Simulation summary

wulfenite (PbMoO4) (space group I41/a, tetragonal)
functional: rVV10
atomic volume: 15.4 Å^3/atom
measured: volume 14.88 Å³/atom (diffraction)

spinel LiTi2O4 (space group Fd-3m)
functional: r2SCAN+D3
atomic volume: 10.4 Å^3/atom
measured: volume 10.55 Å³/atom (diffraction)